Simulation summary

B2 CoFe, under 6 GPa | rSCAN | density of states within about 0.2 eV of the Fermi level 0.399 states/eV per atom | mean Fermi velocity 5.326 10⁵ m/s | spin polarisation near the Fermi level -32.57 % | largest spin moment on one atom 3.008 μB; vs experiment: CoFe (Pm-3m) at ambient pressure: ordered moment = 2.8 μB (for Fe, ordered alloy, approximate, neutron diffraction and magnetization)
PbCuPF (P4/mmm, #123) | DFT-PBE (remark: without LO-TO splitting) | highest zone-center phonon 328 cm⁻¹
K4CdP2 (R-3m, #166), uniaxial strain ε = +3% along [0001] | MACE-MPA-0 (machine-learned potential) | volume 36.6 Å³ per atom
ordered Ga1.5Al0.5NSb (Cm, #8) | PET-MAD-S 1.6 (machine-learned potential) | shear modulus (Hill average) 39.12 GPa | Young's modulus (Hill average) 101.8 GPa | Poisson's ratio (Hill average) 0.301 | longitudinal speed of sound in a polycrystal 4.895 km/s | transverse speed of sound in a polycrystal 2.610 km/s | elastic Debye temperature 329.1 K
PbGe7 (Pmm2) | GFN1-xTB (tight binding) (remark: without LO-TO splitting) | highest zone-center phonon 223 cm⁻¹
Ba2BiTaO6 (C2/m), -1.5% biaxial strain in the (100) plane | DFT-PBE | calculated smallest direct gap 2.332 eV; vs experiment: Ba2BiTaO6 (R-3): band gap = 3.2 eV (film, 40 nm, optical absorption)
beta-Zn2V2O7 (C2/m, #12), under biaxial strain of +3% in the (010) plane | AM05+U | calculated band gap 2.38 eV
ordered WGe0.2Si1.8 (Fmm2, #42) | MACE-MPA-0 (machine-learned potential) | shear modulus (Hill average) 193.7 GPa | Young's modulus (Hill average) 477.5 GPa